Computed values

PbFeO(BO3) in Pnma was studied in PBE0, where its polycrystalline shear modulus G equals 37.0 GPa, its effective isotropic Young modulus Y equals 93.8 GPa, its isotropic transverse contraction ratio equals 0.268, its c$_{11}$ equals 57.8 GPa, its c$_{12}$ equals 40.7 GPa and its c$_{13}$ equals 60.9 GPa.
ThMn12-type TiBe$_{12}$ was studied in OFR2, where its polycrystalline shear modulus G equals 138 GPa, its effective isotropic Young modulus Y equals 304 GPa, its isotropic transverse contraction ratio equals 0.102, its c$_{11}$ equals 360 GPa, its c$_{12}$ equals -2.5 GPa and its c$_{13}$ equals 33.4 GPa. In the lab, it shows a shear modulus of 128 GPa (D2b), a Young's modulus of 282 GPa (D2b) and a Poisson's ratio of 0.099 (D2b).
Within r²SCAN+U, MnAl$_{2}$O$_{4}$ spinel in #227 is found to have a polycrystalline shear modulus G of 84.4 GPa, an effective isotropic Young modulus Y of 222 GPa, an isotropic transverse contraction ratio of 0.314, a c$_{11}$ of 273 GPa, a c$_{12}$ of 162 GPa and a c$_{13}$ of 162 GPa. As measured, MnAl2O4 (Fd-3m) has a shear modulus of 88.7 GPa (single crystal, Brillouin scattering), a C11 of 271.3 GPa (single crystal, Brillouin scattering) and a C12 of 164.8 GPa (single crystal, Brillouin scattering).
scheelite-type CaMoO4 in I41/a was studied in vdW-DF3-opt2, where its polycrystalline shear modulus G equals 39.1 GPa, its effective isotropic Young modulus Y equals 101 GPa, its isotropic transverse contraction ratio equals 0.297, its c$_{11}$ equals 148 GPa, its c$_{12}$ equals 65.1 GPa and its c$_{13}$ equals 49.6 GPa. Experimentally, CaMoO4 (I41/a) has a shear modulus of 40 GPa (tetragonal, single crystal, 298 K, Hill average of single-crystal constants, adiabatic, ultrasonic pulse), a Young's modulus of 103 GPa, a Poisson's ratio of 0.291 (293 K, Hill average from single-crystal elastic constants), a C11 of 145 GPa (tetragonal, single crystal, 298 K), a C12 of 66.4 GPa (single crystal) and a C13 of 44.8 GPa (single crystal, 293 K).
rhombohedral Bi$_{2}$MnTe$_{4}$ in #166 was studied in LAK, where its polycrystalline shear modulus G equals 11.6 GPa, its effective isotropic Young modulus Y equals 30.2 GPa, its isotropic transverse contraction ratio equals 0.302, its c$_{11}$ equals 53.6 GPa, its c$_{12}$ equals 25.7 GPa and its c$_{13}$ equals 14.2 GPa.
zinc-blende GaAs in #216 was studied in revPBE+D3, where its polycrystalline shear modulus G equals 43.2 GPa, its effective isotropic Young modulus Y equals 108 GPa, its isotropic transverse contraction ratio equals 0.245, its c$_{11}$ equals 109 GPa, its c$_{12}$ equals 51.0 GPa and its c$_{13}$ equals 51.0 GPa. Experimentally, it has a shear modulus of 46.6 GPa, a Young's modulus of 120 GPa (zincblende), a Poisson's ratio of 0.24, a C11 of 118.8 GPa (single crystal, 300 K) and a C12 of 53.8 GPa (zincblende, 300 K, recommended value).
Within optB86b-vdW, rock-salt RbI is found to have a polycrystalline shear modulus G of 5.64 GPa, an effective isotropic Young modulus Y of 14.6 GPa, an isotropic transverse contraction ratio of 0.297, a c$_{11}$ of 31.9 GPa, a c$_{12}$ of 2.1 GPa and a c$_{13}$ of 2.1 GPa. Experimentally, it has a shear modulus of 5.03 GPa, a Young's modulus of 13.04 GPa (NaCl structure, polycrystal, 298 K, Voigt-Reuss-Hill average of single-crystal constants, from single-crystal elastic constants), a Poisson's ratio of 0.309 (298.15 K), a C11 of 25.6 GPa (single crystal, 298 K, adiabatic) and a C12 of 3.7 GPa (295 K).
Within GGA-PBEsol, inverse spinel MgIn$_{2}$S$_{4}$ in #74 is found to have a polycrystalline shear modulus G of 26.3 GPa, an effective isotropic Young modulus Y of 70.4 GPa and an isotropic transverse contraction ratio of 0.337.